## Bi1 Cs1 Rb2 (#225)
PBEsol+D3(BJ) results
volume: 40.9 Å³/atom

## P3 W2 (#187)
rev-vdW-DF2 results
volume: 15.7 Å³/atom

## Al2 Ni1 Ti1 (#123)
EAM (force field) results
remark: doubtful: it relaxed to a cell whose proportions differ from the given one's by over 8%
volume: 15.5 Å³/atom

## Mg2GeO4 (Fd-3m), +3% uniaxial strain along [001]
rigid-ion Morse (force field) results
volume: 10.5 Å³/atom
lab value: unstrained Mg2GeO4 (Fd-3m): volume 10.01 Å³/atom (diffraction)